DFT results

cubic Na (Im-3m), -2.25% biaxial strain in the (111) plane by r²SCAN (remark: doubtful: the k-mesh, or the interpolation on it, may be too coarse) → cell volume per atom 37 A^3/atom [experiment: unstrained Na (Im-3m): volume = 39.49 Å³/atom (293 K, diffraction)]
ilmenite-type CaSnO₃, +2% biaxial strain in the (0001) plane by r²SCAN → cell volume per atom 14 A^3/atom [experiment: unstrained CaSnO3 (R-3): volume = 13.29 Å³/atom (diffraction)]
tetragonal Li₂SrGeS₄ (I-42m) by r²SCAN → cell volume per atom 21 A^3/atom [experiment: volume = 20.73 Å³/atom (293 K, diffraction)]
orthorhombic Ba₂SrS₃ (barium strontium sulfide) (Immm) by SOGGA11 → cell volume per atom 32 A^3/atom